{"compound": "orthorhombic cesium tetrabromoaluminate", "space_group": "Pnma", "system": "(100) surface, 12.6 Å slab", "method": "PBEsol", "E_vac − E_CBM [eV]": 2.21}
{"compound": "cubic TaNb3", "space_group": "Fm-3m", "method": "r²SCAN+rVV10", "theoretical E_gap [eV]": 0.00}
{"compound": "ScCd3", "system": "(0001) film, about 7 Å thick, with Hg for the outermost Cd", "method": "PBEsol", "electron work function [eV]": 4.14}
{"compound": "monoclinic H4CoO2Cl2", "space_group": "C2/m", "system": "tellurium dopant on a chlorine site (Te_Cl), dopant: Te, 12.5%", "method": "r2SCAN", "maximum local spin moment [μ_B]": 2.654}
{"compound": "B20 chromium monosilicide", "system": "(001) surface, 4.5 Å slab", "method": "MACE-MPA-0 (machine-learned potential)", "surface formation energy [J/m²]": 1.88}
{"compound": "Ti4HgPbC2", "space_group": "P-6m2", "system": "neutral Ti vacancy (site 2 of 2), 32-atom cell, from the pure elements", "method": "MACE-MPA-0 (machine-learned potential)", "ΔE_f [eV]": 3.87}
{"compound": "trigonal SrBi2O6", "space_group": "P-31m", "system": "chlorine dopant on an oxygen site (Cl_O), site fraction 1/18", "method": "MACE-MPA-0+D3(BJ) (machine-learned potential)", "substitution energy [eV]": 0.06}
{"compound": "PtSn4", "space_group": "Ccce", "system": "(001) surface, 9.8 Å film", "method": "PW91", "remark": "doubtful: it includes the strain energy of another functional's geometry", "surface formation energy [J/m²]": 0.57}
{"compound": "P2S3", "space_group": "P-1", "system": "sheet, 1 layer", "method": "PET-MAD-S 1.6+D3(BJ) (machine-learned potential)", "cleavage energy E_cl [J/m²]": 0.28}
{"compound": "Bi5Si3", "space_group": "Pm-3m", "method": "PET-OMat-S (machine-learned potential)", "second-order elastic constant C11 [GPa]": 131.2, "second-order elastic constant C12 [GPa]": 10.87, "second-order elastic constant C44 [GPa]": -1.06, "maximum zone-centre phonon frequency ω_max of the modelled cell [1/cm]": 127.7}
{"compound": "cubic tellurium", "space_group": "Pm-3m", "method": "PBEsol", "bulk modulus B_0 [GPa]": 58, "expt.": "Te (P3121): bulk modulus = 23 GPa (298 K)"}
{"compound": "Ca3BN3", "space_group": "P4/mmm", "system": "(110) surface, 5.1 Å film", "method": "PBE", "average distance from each atom to its closest neighbor [Å]": 1.878, "height difference between the highest and lowest nuclei in the film [Å]": 2.497, "shortest interatomic distance d_min [Å]": 1.362}
{"compound": "β-cristobalite silica", "space_group": "I-42d", "system": "nitrogen dopant on an oxygen site (N_O), site fraction 1/16", "method": "SevenNet-0 (machine-learned potential)", "substitution energy [eV]": 5.35}
{"compound": "β-NaFeO2-type magnesium silicon nitride", "system": "(010) surface, 12.9 Å slab", "method": "PBE0@PBE", "theoretical minimum direct band gap [eV]": 5.280, "expt.": "MgSiN2 (Pna21): smallest direct gap = 6.35 eV (film, optical transmittance)"}
{"compound": "L21 NbRu2Al", "method": "LDA", "DOS near E_F (about ±0.2 eV) [states/eV per atom]": 0.089}
{"compound": "monoclinic GeSi4", "space_group": "C2/m", "system": "bismuth dopant on a germanium site (Bi_Ge), site fraction 1/6", "method": "PBE", "remark": "doubtful: it includes the strain energy of another functional's geometry", "substitution energy [eV]": 1.88}
{"compound": "rhombohedral alane", "space_group": "R-3c", "method": "r²SCAN+D3(BJ)", "theoretical E_gap [eV]": 2.82, "expt.": "optical gap = 3.72 eV (powder, UV-vis diffuse reflectance absorption edge)"}
{"compound": "anatase-type zirconium dioxide", "system": "(001) surface, 13.3 Å slab", "method": "optB88-vdW", "surface formation energy [J/m²]": 1.35, "expt.": "ZrO2 (monoclinic, P21/c): mean surface energy = 1.9 J/m² (surface enthalpy, derived from calorimetric data)"}
{"compound": "In2GaAlSb4", "space_group": "P3m1", "system": "Pb substituting for In (site 1 of 2), under -2.4% of biaxial strain in the (0001) plane (on the ordered crystal's own axes), 1 in 8", "method": "PBE", "remark": "doubtful: it includes the strain energy of another functional's geometry", "substitution energy [eV]": 0.93}
{"compound": "cubic In4Sb3As", "space_group": "P-43m", "method": "PBEsol", "remark": "doubtful: the k-mesh, or the interpolation on it, may be too coarse", "G_VRH [GPa]": 13.29, "aggregate Young's modulus Y (VRH) [GPa]": 36.32, "Poisson's ratio from the Hill-averaged bulk and shear moduli": 0.366, "estimated Vickers hardness (empirical correlation) [GPa]": 2.007, "v_L (polycrystal) [km s⁻¹]": 3.338, "polycrystalline transverse sound velocity [km s⁻¹]": 1.534}
{"compound": "Y4P2S3", "space_group": "P-43m", "method": "PET-MAD-S 1.6 (machine-learned potential)", "formation energy per atom [eV atom⁻¹]": -1.62}
{"compound": "trigonal CSi2", "space_group": "P3m1", "system": "(11-20) surface, 8.0 Å slab", "method": "PBEsol", "average distance from each atom to its closest neighbor [Å]": 1.944, "height difference between the highest and lowest nuclei in the film [Å]": 7.827, "shortest interatomic distance d_min [Å]": 1.794}
{"compound": "rutile magnesium fluoride", "space_group": "P42/mnm", "system": "(110) surface, 16.4 Å slab", "method": "PBEsol", "surface formation energy [J/m²]": 0.67}
{"compound": "pyrite-type magnesium ditelluride", "space_group": "Pa-3", "method": "HSE06@PBE", "theoretical width of the largest electronic gap close to E_F [eV]": 1.764, "theoretical HOMO-LUMO gap [eV]": 1.764}